SnSiS<sub>2</sub>Se<sub>2</sub>, 2D slab, in-plane ε<sub>xx</sub> = ε<sub>yy</sub> = +2.4% / PBEsol+D3(BJ) (remark: doubtful) / ionization energy: 5.79 eV
HgZn<sub>2</sub>S<sub>3</sub> (P3m1), +1% equibiaxial strain in (0001) / SCAN / mean electron mass: 0.14 m_e
SrH<sub>4</sub>O<sub>3</sub> (Pmc2<sub>1</sub>), +1.6% biaxial (100) strain at constant perpendicular cell length / optB88-vdW / mean electron mass: 0.48 m_e
MgHfTiO<sub>5</sub> (Amm2) / SevenNet-0 (machine-learned potential) / energy of formation: -3.18 eV/atom
GeBiSb<sub>3</sub>S<sub>7</sub> (P3m1) / r²SCAN / calculated band gap: 0.63 eV
RhCoPt<sub>2</sub> (C2/m), +2% strain applied along the [001] axis / PBE / density of states within about 0.2 eV of the Fermi level: 1.360 states/eV per atom / mean Fermi velocity: 3.006 10⁵ m/s / spin polarisation near the Fermi level: -21.21 % / largest spin moment on one atom: 2.002 μB
Hf<sub>2</sub>GeSiO<sub>8</sub> (I-4m2) / PET-OMat-S (machine-learned potential) / bulk modulus: 209 GPa
InY<sub>2</sub>AlN<sub>4</sub> (P-4m2), -0.5% strain applied along the [100] axis / SevenNet-l3i5+D3(BJ) (machine-learned potential) / energy relative to the unstrained cell: 0.084 meV/atom / uniaxial stress, positive in tension: -0.373 GPa
KTe<sub>2</sub>Se<sub>6</sub> (R-3m) / PET-MAD-S 1.6 (machine-learned potential) / lowest optical phonon at the zone centre (negative if imaginary): -58.53 cm⁻¹
MnZnSe<sub>2</sub> (P3m1), -0.8% equibiaxial strain in (11-20) / MACE-MPA-0 (machine-learned potential) / volume: 24.8 Å³/atom
GeSi3 (P-4m2) / GW (G0W0 from PBE) / calculated band gap: 0.86 eV
ZrNbCN (R3m) / PBEsol / volume: 11.5 Å³/atom
Pt<sub>2</sub>NiAg<sub>2</sub>Cu<sub>7</sub> (Pmm2) / EAM (force field) / volume: 12.9 Å³/atom
Rb4KNaAu2O2 (P4/mmm), -1.5% biaxial strain in the (001) plane / PBEsol / volume: 28.9 Å³/atom
Ir<sub>4</sub>GeSi (P-6m2) / PBE / density: 16.81 g/cm³ / mean distance to the nearest neighbour: 2.534 Å / lattice constant a: 4.229 Å / lattice constant c: 5.544 Å / mean distance from the Ir site to its first shell of neighbours: 2.758 Å
wurtzite cadmium selenide / LDA / lowest optical phonon at the zone centre (negative if imaginary): 33.30 cm⁻¹
hafnium trisulfide (HfS<sub>3</sub>) (P2<sub>1</sub>/m), -2% strain applied along the [001] axis / HSE06@PBE / calculated smallest direct gap: 2.005 eV; vs measured: HfS3 (monoclinic ZrSe3-type, P21/m): smallest direct gap 2.3 eV (nanostructure, UV-vis-NIR absorption)
IrAsS (Pmn2<sub>1</sub>) / BLYP / calculated band gap: 0.94 eV
PtNiCuAl (P4mm) / PBEsol / density of states within about 0.2 eV of the Fermi level: 0.492 states/eV per atom / mean Fermi velocity: 4.475 10⁵ m/s
Ba2ZrSnO6 (P4/mmm) / rigid-ion Morse (force field) / lowest optical phonon at the zone centre (negative if imaginary): 96.56 cm⁻¹
NiAs-type palladium antimonide / PBEsol / density of states within about 0.2 eV of the Fermi level: 0.476 states/eV per atom
NaNbSe2 (P63/mmc), +2.4% biaxial strain in the (0001) plane / PBEsol / lowest optical phonon at the zone centre (negative if imaginary): 39.25 cm⁻¹
Ge<sub>2</sub>SbAsTe<sub>5</sub> (P3m1), +0.8% equibiaxial strain in (0001) / rev-vdW-DF2 / calculated smallest direct gap: 0.276 eV
SnGeSi<sub>8</sub>C<sub>10</sub> (R3m) / GFN1-xTB (tight binding) / mean electron mass: 0.83 m_e